Simulation summary

HSE06 predicts that AuCl [P42/ncm] has a computed least direct gap of 2.97 eV.
HSE06 gives scheelite-type PbWO4 a computed least direct gap of 4.55 eV. In the lab, it shows an optical gap of 4.3 eV (exciton peak from polarized reflectivity).